Calculated properties

Calculations on hexagonal pentatitanium trisilicide with GGA-PBEsol yield a shear modulus of 100 GPa and a Young modulus of 245 GPa. In experiments on it, the shear modulus is 96 GPa (single crystal, Hill average of elastic constants measured by resonance) and the Young's modulus is 234 GPa (single crystal, Hill average of elastic constants measured by resonance).
With r²SCAN, we obtain for SrMgO2 [Pnma] a shear modulus of 68 GPa and a Young modulus of 169 GPa.